Relaxed structures from a DFT study of Mn on Si's site in ZrSiO4 (I41/amd)

They can include metastable forms and reference structures, such as a clean host or a free molecule. Learned potentials proposed many of the starting structures, and made any amorphous part.

A periodic cell (MnO168Si41Zr42, charge +1, atomic moments summing to 1.9 μB), relaxed in r2SCAN:
252
Lattice="-13.2452 0 5.988 -6.6226 -13.2452 0 3.3113 3.3113 14.9701" pbc="T T T"
O -4.536 -8.272 0.323
Si -3.31 -4.967 0.747
O -6.627 -12.84 1.131
O -6.625 -10.337 1.13
O -9.93 -12.804 1.829
O -3.315 -6.186 1.82
O -3.306 -3.747 1.821
Mn -6.625 -11.588 2.245
Zr -3.314 -1.66 2.247
Si -6.622 -4.939 2.252
O -7.839 -8.283 2.662
O -5.408 -8.282 2.663
O -1.214 -1.651 2.664
O -5.401 -1.648 2.674
O -12.056 -11.589 3.319
O -7.841 -4.959 3.32
O -5.402 -4.957 3.319
O -7.875 -11.589 3.361
Si -6.624 -8.284 3.742
Zr -9.934 -4.967 3.743
Zr -3.311 -4.966 3.743
Si -6.623 -1.653 3.745
Zr -10.019 -11.589 3.751
O -9.939 -9.503 4.168
O -9.932 -7.063 4.164
O -3.316 -7.061 4.163
O -9.932 -2.875 4.168
O -3.306 -2.871 4.164
O -3.315 -0.431 4.168
O -13.251 -9.509 4.814
O -6.623 -9.515 4.805
O -13.247 -7.072 4.814
O -6.624 -7.066 4.814
O -6.622 -2.874 4.816
O -6.626 -0.433 4.817
O 0.001 -0.419 4.806
Zr -13.271 -11.595 5.249
Si -9.935 -8.28 5.239
Zr -13.245 -4.996 5.23
Zr -6.623 -4.965 5.24
Si -9.934 -1.656 5.24
Si -3.31 -1.654 5.24
Zr -6.622 -11.59 5.304
O -17.802 -11.59 5.674
O -15.355 -11.591 5.668
O -11.168 -11.59 5.667
O -8.725 -11.589 5.657
O -11.156 -4.972 5.664
O -8.715 -4.969 5.663
O -4.531 -4.966 5.661
O -2.092 -4.964 5.661
O -15.341 -8.286 6.314
O -11.155 -8.281 6.311
O -8.712 -8.283 6.308
O -4.535 -8.283 6.307
O -11.157 -1.662 6.311
O -8.717 -1.652 6.316
O -4.53 -1.656 6.311
O -2.087 -1.65 6.309
Si -16.573 -11.591 6.74
Si -9.94 -11.589 6.737
Zr -13.246 -8.289 6.736
Zr -6.624 -8.269 6.739
Si -9.935 -4.97 6.735
Si -3.311 -4.965 6.734
Zr -13.243 -1.742 6.729
Zr -6.621 -1.661 6.737
O -13.244 -10.377 7.161
O -6.619 -10.375 7.167
O -13.246 -6.205 7.16
O -6.622 -6.187 7.159
O -13.245 -3.777 7.162
O -6.624 -3.749 7.159
O -6.622 0.432 7.162
O 0.005 0.441 7.168
O -16.569 -10.375 7.818
O -9.932 -10.37 7.807
O -9.933 -6.189 7.808
O -3.313 -6.185 7.805
O -9.938 -3.749 7.807
O -3.311 -3.745 7.807
O -9.945 0.439 7.818
O -3.309 0.436 7.806
Si -13.222 -11.595 8.232
Zr -16.553 -8.274 8.233
Zr -9.935 -8.277 8.233
Zr -3.312 -8.276 8.225
Si -13.245 -4.996 8.24
Si -6.623 -4.967 8.234
Zr -9.928 -1.662 8.234
Zr -3.31 -1.655 8.232
Si 0.007 1.656 8.25
O -14.466 -8.287 8.659
O -12.027 -8.285 8.657
O -7.842 -8.28 8.655
O -5.405 -8.279 8.654
O -12.029 -1.651 8.651
O -7.841 -1.654 8.659
O -5.402 -1.655 8.656
O -1.216 -1.654 8.655
O -18.619 -11.591 9.349
O -14.44 -11.592 9.308
O -12.01 -11.592 9.306
O -14.465 -4.977 9.306
O -12.025 -4.977 9.307
O -7.843 -4.967 9.305
O -5.403 -4.967 9.305
O -1.214 1.656 9.312
O 1.229 1.656 9.312
Zr -16.474 -11.591 9.741
Si -13.245 -8.284 9.731
Si -6.623 -8.278 9.729
Zr -9.932 -4.968 9.73
Zr -3.312 -4.961 9.726
Si -13.244 -1.651 9.732
Si -6.62 -1.654 9.732
Si 0.002 -1.655 9.731
Zr -3.301 1.657 9.731
O -3.316 -7.056 10.147
O -16.553 -9.502 10.155
O -9.931 -9.497 10.154
O -9.935 -7.058 10.153
O -9.937 -2.872 10.152
O -3.31 -2.871 10.154
O -9.928 -0.433 10.156
O -3.306 -0.432 10.152
O -13.243 -9.503 10.804
O -6.621 -9.497 10.804
O -13.246 -7.062 10.802
O -6.623 -7.059 10.803
O -13.244 -2.869 10.803
O -6.62 -2.874 10.804
O -6.619 -0.433 10.803
O 0.005 -0.435 10.804
Si -16.557 -8.279 11.226
Si -9.936 -8.277 11.226
Si -3.317 -8.278 11.207
Zr -13.244 -4.97 11.228
Zr -6.623 -4.965 11.226
Si -9.932 -1.655 11.228
Si -3.309 -1.651 11.225
Zr -6.595 1.655 11.239
Zr 0.008 1.655 11.235
O -17.763 -11.591 11.647
O -15.321 -11.591 11.654
O -11.153 -4.965 11.65
O -8.713 -4.966 11.65
O -4.532 -4.962 11.652
O -2.092 -4.963 11.652
O -4.518 1.661 11.654
O -2.081 1.663 11.654
O 2.097 1.652 11.656
O -15.339 -8.277 12.298
O -11.154 -8.277 12.301
O -8.715 -8.276 12.3
O -4.531 -8.279 12.292
O -11.155 -1.651 12.297
O -8.713 -1.656 12.3
O -4.528 -1.646 12.3
O -2.09 -1.648 12.3
Zr -13.246 -8.278 12.724
Zr -6.635 -8.277 12.72
Si -9.933 -4.965 12.723
Si -3.312 -4.957 12.722
Zr -13.243 -1.666 12.728
Zr -6.621 -1.656 12.725
Zr 0.002 -1.657 12.724
Si -9.923 1.655 12.726
Si -3.299 1.667 12.726
O -13.246 -6.186 13.146
O -13.246 -3.748 13.147
O -6.622 -3.747 13.148
O -13.237 -10.37 13.15
O -6.613 -10.367 13.154
O -6.618 -6.189 13.151
O -6.612 0.437 13.15
O 0.004 0.437 13.151
O -16.551 -10.371 13.794
O -9.926 -10.361 13.799
O -9.932 -6.184 13.796
O -3.313 -6.174 13.801
O -9.933 -3.746 13.796
O -3.311 -3.732 13.795
O -9.928 0.435 13.797
O -3.303 0.448 13.798
Zr -9.938 -8.272 14.22
Zr -3.318 -8.278 14.157
Si -13.246 -4.968 14.221
Si -6.622 -4.966 14.22
Zr -9.93 -1.658 14.221
Zr -3.309 -1.628 14.212
Si -6.616 1.656 14.224
Si 0.005 1.656 14.223
O -14.467 -8.279 14.643
O -12.028 -8.276 14.647
O -7.837 -8.277 14.646
O -12.024 -1.655 14.644
O -7.838 -1.655 14.645
O -5.397 -1.653 14.647
O -1.22 -1.652 14.646
O -5.388 -8.277 14.656
O -14.466 -4.967 15.293
O -12.027 -4.967 15.293
O -7.839 -4.969 15.297
O -5.399 -4.962 15.292
O -7.837 1.655 15.295
O -5.398 1.658 15.298
O -1.213 1.662 15.298
O 1.227 1.65 15.295
Si -13.25 -8.278 15.717
Si -6.62 -8.277 15.719
Zr -9.936 -4.964 15.716
Zr -3.312 -4.881 15.71
Si -6.619 -1.654 15.718
Zr -9.924 1.651 15.719
Zr -3.309 1.667 15.721
O -16.559 -9.501 16.135
O -9.943 -9.493 16.144
O -9.944 -7.055 16.143
O -9.932 -2.877 16.141
O -3.31 -2.847 16.144
O -9.932 -0.438 16.144
O -3.309 -0.418 16.144
O -13.252 -9.497 16.793
O -13.254 -7.06 16.793
O -6.62 -7.062 16.799
O -13.246 -2.875 16.792
O -6.616 -2.875 16.791
O -6.622 -0.436 16.793
Si -9.962 -8.274 17.21
Zr -13.246 -4.966 17.214
Zr -6.628 -4.962 17.215
Si -9.932 -1.66 17.214
Zr -6.618 1.655 17.217
O -11.157 -4.973 17.639
O -8.716 -4.975 17.641
O -8.71 1.652 17.642
O -4.53 1.661 17.643
O -15.349 -8.278 18.279
O -11.172 -8.278 18.29
O -11.151 -1.663 18.288
O -8.713 -1.665 18.288
Zr -13.251 -8.278 18.709
Si -9.938 -4.979 18.71
Si -9.929 1.646 18.713
O -13.255 -6.191 19.14
O -13.244 -3.748 19.137
O -6.629 2.879 19.142
O -9.93 0.42 19.784
O -9.931 2.863 19.791
Si -13.247 -4.968 20.209
O -12.023 -1.659 20.634

A periodic cell (MnO168Si41Zr42, charge -1, atomic moments summing to 3.8 μB), relaxed in r2SCAN:
252
Lattice="-13.2452 0 5.988 -6.6226 -13.2452 0 3.3113 3.3113 14.9701" pbc="T T T"
O -4.534 -8.283 0.313
Si -3.31 -4.967 0.749
O -6.419 -12.857 0.964
O -6.828 -10.321 0.962
O -9.89 -12.796 1.839
O -3.316 -6.189 1.82
O -3.305 -3.744 1.819
Mn -6.626 -11.589 2.245
Si -6.622 -4.97 2.24
Zr -3.293 -1.641 2.245
O -7.854 -8.287 2.681
O -5.418 -8.322 2.651
O -5.391 -1.649 2.671
O -1.204 -1.612 2.652
O -12.028 -11.582 3.324
O -7.841 -4.964 3.315
O -5.401 -4.964 3.312
O -7.893 -11.386 3.529
Si -6.624 -8.288 3.74
Zr -9.932 -4.968 3.739
Zr -3.311 -4.967 3.738
Si -6.613 -1.653 3.742
Zr -9.908 -11.573 3.79
O -9.979 -9.481 4.179
O -3.325 -7.06 4.166
O -9.935 -7.048 4.176
O -9.916 -2.877 4.153
O -3.297 -2.873 4.165
O -3.304 -0.436 4.178
O -13.247 -9.496 4.819
O -13.245 -7.06 4.817
O -6.618 -7.05 4.799
O -6.614 -2.875 4.81
O -6.62 -0.436 4.816
O -6.575 -9.473 4.852
O -0.048 -0.461 4.852
Zr -13.248 -11.589 5.241
Si -9.944 -8.267 5.248
Zr -13.243 -4.968 5.246
Zr -6.622 -4.969 5.233
Si -9.921 -1.663 5.232
Si -3.308 -1.657 5.244
Zr -6.626 -11.59 5.27
O -17.753 -11.54 5.627
O -15.331 -11.584 5.679
O -11.174 -11.586 5.688
O -8.733 -11.611 5.75
O -11.15 -4.964 5.664
O -8.712 -4.962 5.664
O -4.53 -4.963 5.659
O -2.09 -4.968 5.661
O -15.342 -8.29 6.314
O -11.158 -8.264 6.327
O -8.72 -8.281 6.315
O -4.522 -8.269 6.33
O -11.135 -1.7 6.301
O -8.702 -1.657 6.304
O -4.533 -1.658 6.312
O -2.101 -1.666 6.33
Si -16.568 -11.59 6.738
Zr -13.251 -8.282 6.742
Zr -6.619 -8.282 6.733
Si -9.931 -4.964 6.737
Si -3.311 -4.966 6.731
Zr -6.622 -1.655 6.738
Zr -13.227 -1.627 6.691
Si -9.968 -11.593 6.774
O -13.25 -10.37 7.171
O -6.633 -10.36 7.187
O -13.247 -6.193 7.164
O -6.627 -6.187 7.153
O -13.239 -3.751 7.157
O -6.625 -3.748 7.157
O -6.624 0.433 7.168
O -0.003 0.426 7.187
O -16.603 -10.383 7.827
O -9.968 -10.369 7.84
O -9.933 -6.186 7.809
O -3.307 -6.184 7.803
O -9.926 -3.749 7.814
O -3.315 -3.748 7.805
O -9.944 0.425 7.797
O -3.356 0.433 7.845
Si -13.256 -11.593 8.242
Zr -16.573 -8.292 8.233
Zr -9.936 -8.278 8.243
Zr -3.31 -8.277 8.237
Si -13.244 -4.965 8.229
Si -6.626 -4.968 8.226
Zr -9.938 -1.65 8.233
Zr -3.314 -1.654 8.241
Si -0.006 1.656 8.242
O -14.475 -8.283 8.662
O -12.031 -8.277 8.665
O -7.847 -8.272 8.661
O -5.404 -8.273 8.662
O -7.842 -1.662 8.654
O -5.404 -1.659 8.661
O -1.221 -1.661 8.663
O -12.013 -1.647 8.669
O -14.47 -11.597 9.314
O -12.035 -11.589 9.317
O -14.465 -4.971 9.302
O -12.025 -4.973 9.304
O -7.843 -4.971 9.303
O -5.405 -4.97 9.294
O -1.226 1.652 9.315
O 1.22 1.658 9.305
O -18.604 -11.795 9.515
Si -13.253 -8.28 9.732
Si -6.625 -8.277 9.73
Zr -9.934 -4.967 9.729
Zr -3.31 -4.961 9.713
Si -6.627 -1.657 9.729
Si 0.001 -1.657 9.73
Si -13.242 -1.646 9.729
Zr -3.32 1.657 9.748
Zr -16.59 -11.606 9.775
O -3.308 -7.052 10.145
O -3.314 -2.868 10.147
O -16.564 -9.499 10.166
O -9.933 -9.495 10.168
O -9.934 -7.057 10.159
O -9.933 -2.888 10.163
O -9.891 -0.453 10.165
O -3.311 -0.434 10.167
O -13.247 -9.497 10.807
O -6.629 -9.499 10.799
O -13.251 -7.059 10.803
O -6.628 -7.057 10.801
O -13.248 -2.884 10.786
O -6.629 -2.878 10.799
O -6.625 -0.441 10.806
O -0.002 -0.438 10.803
Si -16.559 -8.278 11.231
Si -9.933 -8.274 11.235
Si -3.312 -8.274 11.218
Zr -13.244 -4.965 11.222
Zr -6.623 -4.969 11.22
Si -9.927 -1.668 11.233
Si -3.31 -1.657 11.23
Zr -6.628 1.654 11.225
Zr -0.002 1.654 11.222
O -4.532 -4.936 11.622
O -2.087 -4.924 11.615
O 2.089 1.611 11.623
O -17.763 -11.57 11.735
O -15.32 -11.595 11.673
O -11.154 -4.972 11.651
O -8.715 -4.973 11.652
O -4.533 1.656 11.66
O -2.094 1.654 11.658
O -15.333 -8.276 12.298
O -11.155 -8.274 12.303
O -8.714 -8.273 12.307
O -4.541 -8.27 12.273
O -11.151 -1.654 12.301
O -8.712 -1.671 12.312
O -4.532 -1.657 12.299
O -2.089 -1.658 12.299
Zr -13.244 -8.279 12.725
Zr -6.619 -8.284 12.728
Si -9.935 -4.971 12.723
Si -3.306 -4.936 12.687
Zr -13.25 -1.653 12.721
Zr -6.622 -1.658 12.724
Zr 0.001 -1.657 12.724
Si -3.312 1.656 12.73
Si -9.905 1.659 12.757
O -6.631 -10.38 13.132
O -13.238 -6.188 13.145
O -6.62 -6.185 13.147
O -13.239 -3.748 13.141
O -6.637 -3.748 13.136
O -13.236 -10.369 13.153
O -6.614 0.433 13.153
O -0.001 0.432 13.15
O -3.29 -6.17 13.712
O -16.514 -10.367 13.826
O -9.933 -10.368 13.8
O -9.935 -6.19 13.796
O -9.937 -3.751 13.794
O -3.314 -3.729 13.774
O -9.902 0.433 13.821
O -3.308 0.436 13.8
Zr -9.931 -8.278 14.228
Zr -3.312 -8.277 14.191
Si -13.24 -4.967 14.213
Si -6.634 -4.961 14.215
Zr -9.933 -1.661 14.226
Zr -3.311 -1.657 14.227
Si -6.612 1.655 14.222
Si 0.003 1.657 14.217
O -14.462 -8.275 14.645
O -12.024 -8.279 14.646
O -5.428 -8.327 14.609
O -12.024 -1.661 14.648
O -7.84 -1.666 14.648
O -5.404 -1.659 14.643
O -1.218 -1.651 14.647
O -7.851 -8.283 14.663
O -14.461 -4.965 15.279
O -12.023 -4.965 15.289
O -7.854 -4.967 15.286
O -5.42 -4.923 15.283
O -7.828 1.653 15.295
O -5.391 1.655 15.293
O -1.214 1.669 15.294
O 1.223 1.661 15.284
Si -13.243 -8.279 15.718
Si -6.612 -8.278 15.721
Zr -9.933 -4.971 15.719
Zr -3.329 -4.996 15.671
Si -6.621 -1.661 15.719
Zr -9.928 1.65 15.719
Zr -3.303 1.659 15.722
O -16.559 -9.499 16.143
O -9.935 -9.496 16.149
O -9.94 -7.059 16.146
O -9.934 -2.883 16.142
O -3.316 -2.871 16.137
O -9.931 -0.45 16.142
O -3.309 -0.43 16.146
O -13.24 -9.5 16.787
O -13.242 -7.055 16.784
O -6.614 -7.047 16.779
O -13.239 -2.876 16.79
O -6.625 -2.876 16.796
O -6.617 -0.437 16.785
Si -9.931 -8.276 17.224
Zr -13.242 -4.965 17.206
Zr -6.618 -4.973 17.216
Si -9.933 -1.665 17.217
Zr -6.616 1.655 17.209
O -11.151 -4.965 17.639
O -8.716 -4.963 17.638
O -8.711 1.622 17.616
O -4.521 1.659 17.639
O -15.328 -8.276 18.261
O -11.158 -8.277 18.29
O -11.154 -1.665 18.286
O -8.712 -1.664 18.287
Zr -13.249 -8.272 18.715
Si -9.932 -4.967 18.713
Si -9.937 1.623 18.68
O -13.236 -6.175 19.118
O -13.244 -3.744 19.137
O -6.624 2.873 19.135
O -9.954 2.86 19.702
O -9.929 0.416 19.765
Si -13.247 -4.969 20.205
O -12.025 -1.66 20.634

A periodic cell (MnO168Si41Zr42, charge -2, atomic moments summing to 4.6 μB), relaxed in r2SCAN:
252
Lattice="-13.2452 0 5.988 -6.6226 -13.2452 0 3.3113 3.3113 14.9701" pbc="T T T"
O -4.515 -8.247 0.305
Si -3.31 -4.967 0.746
O -6.624 -12.922 0.901
O -6.624 -10.258 0.899
O -9.921 -12.817 1.82
O -3.308 -6.186 1.819
O -3.314 -3.747 1.817
Mn -6.635 -11.589 2.243
Si -6.622 -4.964 2.239
Zr -3.294 -1.641 2.244
O -7.85 -8.292 2.668
O -5.396 -8.29 2.667
O -5.397 -1.655 2.668
O -1.227 -1.643 2.668
O -12.051 -11.591 3.328
O -7.841 -4.962 3.316
O -5.403 -4.961 3.315
O -7.963 -11.59 3.589
Si -6.623 -8.286 3.728
Zr -9.932 -4.973 3.737
Zr -3.312 -4.966 3.73
Si -6.613 -1.656 3.743
Zr -9.904 -11.59 3.823
O -9.966 -9.48 4.184
O -9.93 -7.048 4.177
O -3.316 -7.044 4.174
O -9.918 -2.883 4.152
O -3.309 -2.889 4.174
O -3.342 -0.454 4.182
O -13.247 -9.498 4.817
O -6.624 -9.465 4.846
O -13.24 -7.061 4.814
O -6.623 -7.05 4.794
O -6.615 -2.878 4.811
O -0.002 -0.467 4.844
O -6.623 -0.44 4.819
Zr -13.252 -11.591 5.236
Zr -6.63 -11.589 5.248
Si -9.943 -8.266 5.249
Zr -6.625 -4.97 5.23
Si -9.922 -1.664 5.227
Si -3.32 -1.669 5.246
Zr -13.244 -4.973 5.25
O -17.749 -11.589 5.63
O -15.333 -11.59 5.679
O -11.189 -11.587 5.709
O -11.15 -4.968 5.661
O -8.713 -4.962 5.663
O -4.534 -4.966 5.66
O -2.09 -4.965 5.661
O -8.737 -11.586 5.808
O -15.327 -8.281 6.302
O -11.16 -8.264 6.326
O -8.727 -8.271 6.326
O -4.523 -8.271 6.323
O -11.137 -1.688 6.292
O -8.704 -1.655 6.3
O -4.537 -1.67 6.322
O -2.103 -1.662 6.322
Si -16.567 -11.588 6.746
Zr -13.251 -8.286 6.741
Zr -6.627 -8.284 6.726
Si -9.933 -4.96 6.735
Si -3.313 -4.965 6.726
Zr -6.629 -1.654 6.738
Zr -13.244 -1.618 6.659
Si -9.986 -11.584 6.796
O -6.632 -6.189 7.149
O -13.249 -10.369 7.169
O -6.632 -10.352 7.187
O -13.246 -6.205 7.166
O -13.246 -3.771 7.15
O -6.631 -3.748 7.153
O -6.626 0.431 7.169
O -0.008 0.421 7.187
O -16.574 -10.361 7.806
O -9.937 -6.18 7.808
O -3.31 -6.183 7.799
O -9.931 -3.744 7.809
O -3.316 -3.747 7.8
O -9.952 0.43 7.805
O -9.994 -10.36 7.863
O -3.372 0.435 7.86
Si -13.253 -11.591 8.24
Si -6.63 -11.589 8.232
Zr -16.573 -8.292 8.23
Zr -9.941 -8.272 8.244
Zr -3.31 -8.277 8.239
Si -13.247 -4.974 8.227
Si -6.632 -4.97 8.219
Zr -9.95 -1.638 8.229
Zr -3.318 -1.649 8.239
O -14.471 -8.276 8.658
O -12.029 -8.275 8.669
O -7.85 -8.273 8.661
O -5.402 -8.274 8.66
O -7.849 -1.661 8.653
O -5.41 -1.66 8.662
O -1.225 -1.66 8.657
O -12.019 -1.643 8.655
O -14.456 -11.59 9.318
O -12.03 -11.588 9.316
O -14.465 -4.975 9.303
O -12.028 -4.977 9.303
O -7.847 -4.971 9.297
O -5.409 -4.972 9.282
O -1.228 1.656 9.31
O 1.22 1.658 9.295
O -18.544 -11.588 9.571
Si -13.255 -8.276 9.732
Si -6.626 -8.277 9.727
Zr -9.939 -4.959 9.723
Zr -3.312 -4.955 9.702
Si -6.634 -1.655 9.727
Si -0.001 -1.657 9.721
Si -13.245 -1.647 9.715
Zr -16.602 -11.589 9.802
Zr -9.948 -11.585 9.753
O -3.312 -7.051 10.145
O -3.314 -2.86 10.139
O -16.531 -9.479 10.17
O -9.929 -9.49 10.175
O -9.934 -7.051 10.159
O -9.939 -2.887 10.162
O -9.907 -0.453 10.168
O -3.309 -0.43 10.169
O -13.246 -9.491 10.81
O -6.628 -9.5 10.795
O -13.252 -7.056 10.803
O -6.627 -7.055 10.794
O -13.246 -2.884 10.781
O -6.636 -2.877 10.795
O -6.625 -0.441 10.805
O -0.004 -0.439 10.794
Zr -13.252 -11.589 11.215
Si -16.552 -8.264 11.233
Si -9.931 -8.267 11.237
Si -3.313 -8.272 11.223
Zr -13.246 -4.961 11.218
Zr -6.628 -4.965 11.213
Si -9.928 -1.667 11.233
Si -3.311 -1.654 11.229
Zr -0.003 1.653 11.215
O -11.156 -4.971 11.65
O -8.72 -4.97 11.646
O -4.536 -4.905 11.593
O -2.087 -4.905 11.593
O -15.308 -11.59 11.692
O -4.532 1.66 11.659
O -2.094 1.657 11.658
O -17.764 -11.59 11.791
O -15.333 -8.262 12.309
O -11.153 -8.268 12.304
O -8.712 -8.268 12.308
O -4.549 -8.271 12.268
O -11.145 -1.662 12.31
O -8.71 -1.669 12.309
O -4.533 -1.655 12.295
O -2.088 -1.657 12.295
Zr -13.243 -8.276 12.726
Zr -6.617 -8.277 12.732
Si -9.936 -4.972 12.721
Si -3.311 -4.919 12.659
Zr -6.621 -1.657 12.723
Zr 0.001 -1.658 12.718
Zr -13.246 -1.648 12.713
Si -3.312 1.657 12.731
Si -9.89 1.654 12.776
O -6.626 -10.379 13.133
O -13.236 -6.185 13.143
O -6.628 -6.177 13.132
O -13.238 -3.745 13.136
O -6.635 -3.746 13.134
O -6.609 0.433 13.15
O -0.011 0.431 13.135
O -13.229 -10.366 13.151
O -3.312 -6.167 13.648
O -3.31 -3.716 13.749
O -16.496 -10.366 13.839
O -9.934 -10.366 13.798
O -9.937 -6.191 13.794
O -9.934 -3.755 13.794
O -9.874 0.427 13.839
O -3.311 0.436 13.798
Zr -9.93 -8.278 14.23
Zr -3.312 -8.277 14.207
Si -13.236 -4.963 14.209
Si -6.634 -4.962 14.21
Zr -9.93 -1.667 14.228
Zr -3.309 -1.658 14.231
Si -0.009 1.649 14.21
Si -6.605 1.656 14.217
O -14.462 -8.271 14.647
O -12.025 -8.276 14.646
O -5.435 -8.279 14.612
O -12.023 -1.661 14.644
O -7.838 -1.671 14.648
O -5.403 -1.658 14.64
O -1.216 -1.648 14.641
O -7.853 -8.279 14.664
O -14.461 -4.964 15.27
O -12.021 -4.964 15.287
O -7.854 -4.973 15.282
O -5.421 -4.939 15.275
O 1.204 1.625 15.275
O -7.819 1.655 15.291
O -5.388 1.655 15.291
O -1.229 1.66 15.281
Zr -3.311 -5.006 15.638
Si -13.243 -8.278 15.72
Si -6.615 -8.28 15.73
Zr -9.927 -4.974 15.72
Si -6.618 -1.667 15.717
Zr -9.921 1.642 15.716
Zr -3.302 1.658 15.725
O -16.559 -9.499 16.148
O -9.945 -9.497 16.146
O -9.946 -7.061 16.145
O -9.933 -2.89 16.142
O -3.31 -2.853 16.13
O -9.934 -0.461 16.142
O -3.311 -0.42 16.149
O -13.245 -9.502 16.783
O -13.245 -7.052 16.782
O -6.611 -7.054 16.791
O -13.24 -2.876 16.781
O -6.621 -2.881 16.793
O -6.612 -0.443 16.783
Si -9.944 -8.28 17.224
Zr -13.239 -4.965 17.203
Zr -6.607 -4.985 17.216
Si -9.933 -1.674 17.218
Zr -6.61 1.651 17.204
O -11.148 -4.969 17.639
O -8.711 -4.968 17.638
O -11.157 1.591 17.593
O -8.706 1.59 17.593
O -4.522 1.658 17.642
O -15.323 -8.272 18.256
O -11.174 -8.279 18.286
O -11.156 -1.673 18.284
O -8.71 -1.672 18.285
Zr -13.254 -8.278 18.72
Si -9.927 -4.97 18.713
Si -9.932 1.605 18.657
O -13.242 -6.176 19.121
O -13.233 -3.744 19.122
O -6.62 2.864 19.121
O -9.932 2.857 19.639
O -9.933 0.4 19.742
Si -13.234 -4.96 20.199
O -12.027 -1.663 20.629
